## Cs4Cu4SeTe3 [Cm, monoclinic], -3% uniaxial strain parallel to [100]
r²SCAN results
d_max from Se to its first coordination shell: 2.270 Å
mean strain normal to the load axis: 0.908 %

## ZnCdO2 [P4/mmm], +3.6% uniaxial strain along [001], other dimensions held
HSE results
E(ε) − E(0): 9.323 meV/atom
stress along the uniaxial loading direction (positive for tension): 6.648 GPa

## CrIr3 [Pm-3m, cubic], biaxial ε_∥ = -1.5%, (110) plane
PET-OMat-S (machine-learned potential) results
remark: without LO-TO splitting
ω_max(Γ): 195 1/cm

## alpha-cristobalite GeO2 [P41212], +2.25% uniaxial strain along [100]
r²SCAN results
remark: without LO-TO splitting
ω_max(Γ): 954 1/cm
experiment: unstrained GeO2 (rutile, P42/mnm): highest zone-centre phonon 870 cm⁻¹ (single crystal, B2g, Raman)

## C2GeSi5 [Pmm2, orthorhombic], +3.6% uniaxial strain parallel to [100]
r²SCAN results
d_max from Si to its first coordination shell: 2.296 Å
mean strain normal to the load axis: -0.788 %

## GeKSb [P3m1, trigonal]
WC results
wavenumber of the lowest-lying optical phonon at the Brillouin zone centre (negative if imaginary): 88.02 1/cm

## SiTi3 [Pmmn, orthorhombic]
GGA-PBEsol results
calculated E_gap: 0.00 eV

## CaS2Y [P4/mmm, tetragonal]
LDA results
wavenumber of the lowest-lying optical phonon at the Brillouin zone centre (negative if imaginary): 123.8 1/cm

## Mo [Im-3m], -0.8% biaxial strain in the (111) plane
r²SCAN results
a-axis length: 3.141 Å
density: 10.28 g/cm3
mean distance to the closest neighbouring atom: 2.711 Å
shortest Mo–neighbor distance in the first coordination shell: 2.711 Å
d_max from Mo to its first coordination shell: 2.749 Å
lattice strain Δd/d_0 of the (111) planes: 0.775 %
experiment: unstrained Mo (bcc, Im-3m): density 10.24 g/cm³ (293 K); unstrained Mo (body-centred cubic, Im-3m): a = 3.147 Å

## gamma-copper(I) iodide, P = 1 GPa
GGA-PBEsol results
calculated E_gap: 1.22 eV
experiment: CuI (F-43m) at ambient pressure: band gap 2.95 eV

## B2 MnNi [Pm-3m, cubic], -1.6% uniaxial strain parallel to [110]
HSEsol results
remark: without LO-TO splitting
ω_max(Γ): 277 1/cm

## Cd3In3P3S2Se [Cm, monoclinic]
r²SCAN results
volume: 26.1 A^3/atom

## La3Ge [I4/mmm]
HSE results
calculated E_gap: 0.00 eV

## RbKZn2Sb2 [P-3m1]
vdW-DF3-opt2 results
calculated E_gap: 0.40 eV

## Hf3Rh [Fm-3m, cubic]
LDA results
E_f: -0.25 eV per atom

## CrV [C2/c, monoclinic]
r²SCAN results
calculated E_gap: 0.00 eV